Calculated properties

Calculations on a neutral Tl vacancy in Fr2TlTaO4 (Imm2) (32-atom cell) with DFT-PBEsol (remark: doubtful: the cell isn't fully relaxed) yield a calculated width of the largest electronic gap close to EF of 2.688 eV and a calculated E_gap (HOMO-LUMO) of 0.393 eV. With DFT-r2SCAN, we obtain for a neutral In vacancy in Sr3In2As4 (C2/m) (27-atom cell) a calculated width of the largest electronic gap close to EF of 0.909 eV and a calculated E_gap (HOMO-LUMO) of 0.000 eV. With GW (G0W0@r²SCAN), we obtain for neutral antisite Se on the S sublattice (SeS) in monoclinic Fe1 S1 Se1 (P2_1/c, monoclinic) (24-atom supercell) a calculated width of the largest electronic gap close to EF of 1.425 eV and a calculated E_gap (HOMO-LUMO) of 1.425 eV. Experiment gives undoped ZnGeP2 (I-42d) a band gap of 2.05 eV (experimental pseudodirect gap quoted from Landolt-Börnstein). Calculations on a Rh-for-Ge substitution (RhGe) in chalcopyrite ZGP (substituted fraction x = 1/10) with DFT-HSE06 yield a calculated width of the largest electronic gap close to EF of 0.603 eV, a calculated E_gap (HOMO-LUMO) of 0.190 eV, a total magnetic moment per cell of 1 μ_B and a maximum local spin moment of 0.367 μ_B. With DFT-HSE06, we obtain for a Si-for-Sn substitution (SiSn) in kesterite-type copper zinc tin sulfide (doped with 12.5% silicon) a calculated width of the largest electronic gap close to EF of 1.544 eV and a calculated E_gap (HOMO-LUMO) of 1.544 eV. In the lab, SnS2 (P63mc) shows a band gap of 2.22 eV (4-layer polytype, optical absorption). Calculations on 4H-tin(IV) sulfide with DFT-HSE06 yield a calculated width of the largest electronic gap close to EF of 1.795 eV and a calculated E_gap (HOMO-LUMO) of 1.795 eV. Calculations on a Sr-for-K substitution (SrK) in tetragonal Cl2 K1 Tl1 (P4/mmm, tetragonal) (substituted fraction x = 1/8) with PBEsol+D3 yield a calculated width of the largest electronic gap close to EF of 1.906 eV and a calculated E_gap (HOMO-LUMO) of 0.000 eV. Calculations on a Br-for-Cl substitution (BrCl) (site 2 of 3) in orthorhombic Cl9 Cs5 Nb2 S4 (Immm, orthorhombic) (substituted fraction x = 1/18) with r²SCANh yield a calculated width of the largest electronic gap close to EF of 2.743 eV and a calculated E_gap (HOMO-LUMO) of 2.743 eV. When undoped Sr2CaMoO6 (P21/c) is measured, the optical gap is 2.7 eV (at room temperature, from the onset of optical absorption). With DFT-PBEsol, we obtain for Lu substituting for Sr in Sr2CaMoO6 (P21/c) (1 in 8) a calculated width of the largest electronic gap close to EF of 2.525 eV and a calculated E_gap (HOMO-LUMO) of 0.000 eV. With DFT-HSE06, we obtain for a neutral vacancy on the Pb sublattice (VPb) in orthorhombic O5 Pb1 Ti2 (Pmmn, orthorhombic) (32-atom supercell) a calculated width of the largest electronic gap close to EF of 1.968 eV and a calculated E_gap (HOMO-LUMO) of 1.968 eV. Calculations on monoclinic Al2 Ga1 N7 Sc4 (Cm, monoclinic) with DFT-HSE06 yield a calculated width of the largest electronic gap close to EF of 1.867 eV and a calculated E_gap (HOMO-LUMO) of 1.867 eV. Calculations on orthorhombic Cd2 Mg1 Te4 Zn1 (Pmm2, orthorhombic) with BEEF-vdW yield a calculated width of the largest electronic gap close to EF of 1.192 eV and a calculated E_gap (HOMO-LUMO) of 1.192 eV. With DFT-HSE06, we obtain for YCuSTe (R-3m) a calculated width of the largest electronic gap close to EF of 1.984 eV and a calculated E_gap (HOMO-LUMO) of 1.984 eV. Experiment gives undoped ZnSnP2 (chalcopyrite, I-42d) a band gap of 1.6 eV (direct, approximate value). Calculations on Br substituting for P in chalcopyrite ZnSnP2 (I-42d) (25% Br) with DFT-HSE06 yield a calculated width of the largest electronic gap close to EF of 0.594 eV and a calculated E_gap (HOMO-LUMO) of 0.594 eV. Experimentally, undoped HfO2 (phase not stated) has a band gap of 5.8 eV. Calculations on a Pb-for-Hf substitution (PbHf) in orthorhombic hafnium dioxide (Pca2_1, orthorhombic) (doped with 6.25% lead) with DFT-HSE06 yield a calculated width of the largest electronic gap close to EF of 4.123 eV and a calculated E_gap (HOMO-LUMO) of 4.123 eV. Calculations on monoclinic Cs1 Si1 Te3 (Cc, monoclinic) with HISS yield a calculated width of the largest electronic gap close to EF of 2.172 eV and a calculated E_gap (HOMO-LUMO) of 2.172 eV. Calculations on neutral antisite Ag on the Mg sublattice (AgMg) in orthorhombic Ag1 K1 Mg1 Se2 (Cmme, orthorhombic) (30-atom supercell) with DFT-HSE06 yield a calculated width of the largest electronic gap close to EF of 2.507 eV and a calculated E_gap (HOMO-LUMO) of 0.000 eV. With DFT-PBEsol, we obtain for Al3PAsSb (P3m1) a calculated width of the largest electronic gap close to EF of 0.386 eV and a calculated E_gap (HOMO-LUMO) of 0.386 eV. With DFT-HSE06, we obtain for a neutral H interstitial defect (H_i) in rhombohedral In6 O12 Re1 (R-3, rhombohedral) (38-atom supercell) (remark: doubtful) a calculated width of the largest electronic gap close to EF of 1.588 eV. With HSE06@PBE, we obtain for Zr substituting for Hf (site 1 of 2) in Hf2GeSiO8 (C2) (1 in 4) a calculated width of the largest electronic gap close to EF of 6.482 eV and a calculated E_gap (HOMO-LUMO) of 6.482 eV. Calculations on a Sn-for-Sb substitution (SnSb) in rhombohedral Ca1 H1 Sb1 Zn1 (R3m, rhombohedral) (substituted fraction x = 1/8) with LC-ωPBE (remark: doubtful: a missing or small moment may come from starting with too little spin, or none) yield a calculated width of the largest electronic gap close to EF of 1.274 eV, a calculated E_gap (HOMO-LUMO) of 0.000 eV, a total magnetic moment per cell of 0.000 μ_B and a maximum local spin moment of 0.000 μ_B. Calculations on an Au-for-Pb substitution (AuPb) in orthorhombic lead zirconium oxide (Imma, orthorhombic) (substituted fraction x = 1/8) with LC-ωPBE (remark: doubtful) yield a calculated width of the largest electronic gap close to EF of 4.744 eV. Calculations on a neutral Tl vacancy (site 2 of 3) in Tl2CN2 (P-1) (30-atom cell) with DFT-PBEsol yield a calculated width of the largest electronic gap close to EF of 1.678 eV and a calculated E_gap (HOMO-LUMO) of 0.000 eV. With DFT (LDA), we obtain for a neutral Mg vacancy in CsMgAgSe2 (C2/m) (30-atom cell) a calculated width of the largest electronic gap close to EF of 1.104 eV and a calculated E_gap (HOMO-LUMO) of 1.104 eV. With DFT-HSE06, we obtain for neutral antisite In on the Ga sublattice (InGa) (site 2 of 3) in monoclinic Ga3 In3 N8 Sc2 (Cm, monoclinic) (32-atom supercell) a calculated width of the largest electronic gap close to EF of 2.218 eV and a calculated E_gap (HOMO-LUMO) of 2.218 eV. With DFT-HSE06, we obtain for a neutral Cr vacancy (site 3 of 3) in CsCr5S8 (C2/m) (28-atom cell) (remark: not the ground state; doubtful) a calculated width of the largest electronic gap close to EF of 0.842 eV and a calculated E_gap (HOMO-LUMO) of 0.151 eV. Experimentally, undoped MgGeP2 (sphalerite, F-43m) has a band gap of 2.0 eV. Calculations on Ag substituting for Ge in MgGeP2 (I-42d) (25% Ag) with DFT-r2SCAN yield a calculated width of the largest electronic gap close to EF of 0.860 eV and a calculated E_gap (HOMO-LUMO) of 0.000 eV. Calculations on a neutral vacancy on the Cl sublattice (VCl) in cubic Ag1 Bi1 Cl6 Fr2 (Fm-3m, cubic) (30-atom supercell) with DFT-r2SCAN yield a calculated width of the largest electronic gap close to EF of 0.922 eV and a calculated E_gap (HOMO-LUMO) of 0.803 eV. With r²SCAN0+SOC, we obtain for monoclinic I4 In1 K2 Na1 (P2/m, monoclinic) a calculated width of the largest electronic gap close to EF of 4.273 eV and a calculated E_gap (HOMO-LUMO) of 4.273 eV. Calculations on a neutral vacancy on the O sublattice (VO) (next to 2 Hf and 1 W) in monoclinic Hf1 O5 W1 (C2/m, monoclinic) (28-atom supercell) with PBE0 yield a calculated width of the largest electronic gap close to EF of 1.974 eV and a calculated E_gap (HOMO-LUMO) of 1.945 eV. With DFT-r2SCAN, we obtain for monoclinic Se1 Te5 Zn6 (Cm, monoclinic) a calculated width of the largest electronic gap close to EF of 1.433 eV and a calculated E_gap (HOMO-LUMO) of 1.433 eV. With DFT-HSE06, we obtain for a Cs-for-Rb substitution (CsRb) in tetragonal H1 K2 Rb1 Te1 (P4/mmm, tetragonal) (doped with 12.5% cesium) (remark: doubtful) a calculated width of the largest electronic gap close to EF of 3.426 eV and a calculated E_gap (HOMO-LUMO) of 3.426 eV.